Calculations on NiCoTa4 (Cmme) with DFT-PBEsol yield a volume of 15.1 Å³ per atom. Calculations on PtVS3Se (P3m1) (spins alternating (10-10) planes) with rev-vdW-DF2 yield a volume of 18.9 Å³ per atom. Experimentally, Ru (P63/mmc) has a volume of 13.55 Å³/atom (diffraction). Calculations on hexagonal close-packed Ru with DFT-PBEsol yield a volume of 13.3 Å³ per atom. Calculations on HfVS3Te (P3m1) (+1.5% biaxial strain in the (0001) plane) with r2SCAN+rVV10 yield a volume of 23.1 Å³ per atom. With DFT-PBEsol, we obtain for SrCuSi2 (Cmcm) a volume of 18.6 Å³ per atom. In experiments on C5H4N2O2 (P21/m), the volume is 10.17 Å³/atom (293 K, diffraction). Calculations on C5H4N2O2 (P21/m) with MACE-MPA-0+D3(BJ) (machine-learned potential) yield a volume of 10.3 Å³ per atom. Calculations on W6MoTa (Cmmm) with DFT (r2SCAN) yield a volume of 16.1 Å³ per atom. With MACE-MPA-0 (machine-learned potential), we obtain for CuAg5O2Te (P4/mmm) a volume of 20.5 Å³ per atom. With DFT-PBEsol, we obtain for Sn3AlNb2 (Fdd2) a volume of 21.4 Å³ per atom. With DFT-PBEsol, we obtain for SnGa2GeP4 (Fmm2) a volume of 20.8 Å³ per atom. With hybrid DFT (HSE06), we obtain for NaGaTe2 (P-4m2) (-0.5% biaxial strain in the (001) plane) a volume of 34.1 Å³ per atom. As measured, InSc3N (Pm-3m) has a volume of 17.60 Å³/atom (diffraction). Calculations on antiperovskite InSc3N (Pm-3m) with r2SCAN-L yield a volume of 17.7 Å³ per atom. Calculations on NiV7 (I4/mmm) with MACE-MPA-0 (machine-learned potential) yield a volume of 13.0 Å³ per atom. With r2SCAN+D3(BJ), we obtain for Hf3S5Te (P31m) a volume of 24.2 Å³ per atom. Calculations on Ga7P2AsSb4 (R3m) with PET-OMAD-S (machine-learned potential) yield a volume of 25.1 Å³ per atom. In experiments on NiNdO2 (P4/mmm), the volume is 12.61 Å³/atom (diffraction). Calculations on infinite-layer NiNdO2 with optPBE-vdW yield a volume of 12.7 Å³ per atom. With DFT (r2SCAN), we obtain for Cd4S3Te (Cmmm) a volume of 22.3 Å³ per atom. With PET-MAD-S 1.6+D3(BJ) (machine-learned potential), we obtain for CuBGe4N4 (P-43m) a volume of 26.1 Å³ per atom. With hybrid DFT (HSE06), we obtain for Hg2Pb2SSe3 (R3m) a volume of 33.1 Å³ per atom. Measurements on IrCr3 (Pm-3n) at ambient pressure find a volume of 12.71 Å³/atom (diffraction). Calculations on A15 IrCr3 (at 10 GPa) with DFT (LDA) yield a volume of 11.5 Å³ per atom. In experiments on Pd2Si (P-62m) at ambient pressure, the volume is 13.94 Å³/atom (diffraction). With PET-OMAD-S (machine-learned potential), we obtain for Pd2Si (P63/mmc) (at 10 GPa) a volume of 13.2 Å³ per atom. Calculations on Co3FeSi2 (C2/m) (at 2.5 GPa) with hybrid DFT (HSE06) (remark: doubtful) yield a volume of 10.8 Å³ per atom. With DFT (r2SCAN), we obtain for CuCoRuTi3 (I4/mmm) (-0.75% biaxial strain in the (001) plane) a volume of 14.0 Å³ per atom. Calculations on CSe2 (P42/mnm) (at 0.5 GPa) with HSE06+D3 yield a volume of 31.4 Å³ per atom.